| compound | symmetry | case | theory | remark | result | experimental value |
|---|---|---|---|---|---|---|
| Ga2Al2N2AsP | P2 | neutral oxygen at an interstitial site (O_i), 32-atom cell, chemical potentials of the pure elements | r2SCAN | - | E_form -1.08 eV | - |
| cuprous iodide | P3m1 | - | r²SCAN+D3(BJ) | - | electron band mass 0.24 m_0 | CuI (F-43m): electron mass = 0.3 m_e (quoted handbook value) |
| ordered GaTe0.5Se0.5 | P6_3mc | free-standing 2D crystal, 3 layers thick | LDA | - | calculated minimum direct energy gap 0.696 eV | GaTe0.5Se0.5 (alloy, monoclinic, C2/m): band gap = 1.8 eV (nanostructure, photoluminescence) |
| ordered In0.5Al0.25Ga0.25Sn2P | P-6m2 | - | PET-MAD-S 1.6 (machine-learned potential) | - | G_Hill 13.56 GPa; modulus of elasticity (Hill average) 37.27 GPa; stiffness matrix element C11 70.59 GPa; stiffness matrix element C12 41.98 GPa; stiffness matrix element C13 36.77 GPa; stiffness matrix element C33 73.74 GPa | - |
| ordered Hf0.5Ti0.5N | C2/m | - | PBEsol | - | cell length a 5.347 Å; b-axis length 9.285 Å; unit-cell edge length c 5.347 Å; density 10.12 g/cm3; average nearest-neighbor distance ⟨d_NN⟩ 2.156 Å; interaxial angle β in the conventional cell 109.4 degrees | - |
| CuPd5P2As2 | Fmm2 | - | PBEsol | - | density of electronic states g(E) within roughly 0.4 eV on either side of the Fermi level 0.613 states/eV per atom; mixing enthalpy with respect to Pmm2 Cu3PAs and Pmm2 Pd3PAs 12.18 meV per atom | - |
| alpha-lithium gallium oxide (11-20) | - | t_film = 5.8 Å | HSE06@PBE | - | calculated VBM–CBM gap 4.18 eV | bulk LiGaO2 (orthorhombic, Pna21): band gap = 5.6 eV |
| HfPtS2Se2 | Pm | - | LDA (VWN) | - | electron band mass 0.52 m_0 | - |
| Pt5Ni3Ge2Si6 | Pm | neutral vacant nickel site (VNi) (site 2 of 3), supercell size: 32 atoms | WC | - | density of electronic states g(E) within roughly 0.4 eV on either side of the Fermi level 0.306 states/eV per atom | - |
| MnNiAlSi | F-43m | - | PBE | - | frequency of the lowest Γ-point optical mode (negative values denote imaginary frequencies) 236.9 cm^-1 | - |
| Y3AlO6 (0 1 0) | Cm | t_film = 6.9 Å | PBEsol | - | average nearest-neighbor distance ⟨d_NN⟩ 2.000 Å; film thickness measured between the outermost atomic centers 5.795 Å; smallest interatomic separation 1.767 Å | - |
| molybdenum ditelluride | - | neutral vacant molybdenum site (VMo) in a sheet, Te-rich limit, 36-atom supercell | PBEsol | - | E_form 3.22 eV | - |
| ZrTiC2 | R-3m | (11-20) surface, 9.6 Å film | PET-OMAD-S (machine-learned potential) | - | specific surface energy 3.44 J/m^2 | - |
| SiGe2C | P-4m2 | - | LDA | - | density of electronic states g(E) within roughly 0.4 eV on either side of the Fermi level 0.060 states/eV per atom; mixing enthalpy with respect to P-4m2 Ge3C and P-4m2 Si3C 73.21 meV per atom | - |
| AgAlSSe | Cc | - | PBE | - | polycrystalline transverse sound velocity 2.121 km s⁻¹; Debye characteristic temperature from elastic data 248.3 K | - |
| MnFeNi2 (1 0 0) | I-4m2 | t_film = 3.6 Å | PET-OMat-S (machine-learned potential) | - | specific surface energy 2.15 J/m^2 | - |
| alpha-cristobalite silicon dioxide (0 0 1) | - | t_film = 10.7 Å | r²SCAN+D4 | doubtful: it includes the strain energy of another functional's geometry | specific surface energy 2.21 J/m^2 | SiO2 (phase not stated): mean surface energy = 0.287 J/m² (surface free energy in vacuo) |
| ordered Sn0.5Si0.5O2 | Cmmm | neutral tin antisite on the silicon site (SnSi), supercell size: 24 atoms | PBE | - | average displacement of first-nearest-neighbor atoms away from the defect site 0.184 Å; maximum host-atom displacement 0.216 Å | - |
| ordered TiSi0.5Ge0.5 | Pmmm | neutral vacant titanium site (VTi) (site 1 of 2), supercell size: 32 atoms | PBE | - | density of electronic states g(E) within roughly 0.4 eV on either side of the Fermi level 0.700 states/eV per atom | - |
| niobium phosphide (11-20) | P-6m2 | t_film = 4.9 Å | PBEsol | - | specific surface energy 2.57 J/m^2 | - |
| beta-LuAlB4 | - | - | LDA | doubtful: it includes the strain energy of another functional's geometry | enthalpy of formation -0.53 eV/atom | - |
| SrAgAu4 | Cmmm | - | PBE | - | density 12.40 g/cm3; average nearest-neighbor distance ⟨d_NN⟩ 2.922 Å; cell length a 5.692 Å; b-axis length 9.903 Å; unit-cell edge length c 4.671 Å; average distance d_avg from Ag to the 6 nearest atoms 2.853 Å | - |
| ordered Ta0.5Nb0.5P (1 0 0) | Imm2 | t_film = 6.6 Å | PBE | - | work function 4.77 eV | - |
| pyrite palladium diselenide (0 1 0) | - | t_film = 6.3 Å | PBE | doubtful: it includes the strain energy of another functional's geometry | specific surface energy 0.08 J/m^2 | - |
| sellaite (magnesium fluoride) | - | (1 1 0) surface, t_film = 9.8 Å | PBEsol | - | average nearest-neighbor distance ⟨d_NN⟩ 1.949 Å; film thickness measured between the outermost atomic centers 9.117 Å; smallest interatomic separation 1.902 Å | - |
| ordered PbTe0.25S0.75 | Pm-3m | - | LDA | doubtful | G_Hill 34.08 GPa; modulus of elasticity (Hill average) 86.20 GPa; Voigt-Reuss-Hill Poisson ratio ν_VRH 0.265; longitudinal sound speed in the polycrystalline material 3.594 km s⁻¹; polycrystalline transverse sound velocity 2.034 km s⁻¹; Debye characteristic temperature from elastic data 225.8 K | - |
| Al2NP (11-20) | R3m | t_film = 8.6 Å | PBEsol | - | average nearest-neighbor distance ⟨d_NN⟩ 1.983 Å; film thickness measured between the outermost atomic centers 7.988 Å; smallest interatomic separation 1.814 Å | - |
| Ag2PdH2 | I4/mmm | - | r2SCAN | - | density of electronic states g(E) within roughly 0.4 eV on either side of the Fermi level 0.138 states/eV per atom | - |
| ferric oxychloride | Pmmn | free-standing 2D crystal, 2 layers thick | rVV10 | not the ground state | work function 6.56 eV | - |
| cubic spinel cadmium indate | - | - | PBEsol | - | calculated widest gap in the density of states around E_F 0.945 eV; calculated gap between the highest occupied and lowest unoccupied levels 0.945 eV | - |
| Pt5NiGe3Si (0 1 0) | Amm2 | t_film = 5.2 Å | PBE | - | density of electronic states g(E) within roughly 0.2 eV on either side of the Fermi level 0.440 states/eV per atom | - |
| RuCuAl4 | P4/mmm | - | PBE | - | density of electronic states g(E) within roughly 0.4 eV on either side of the Fermi level 0.382 states/eV per atom | - |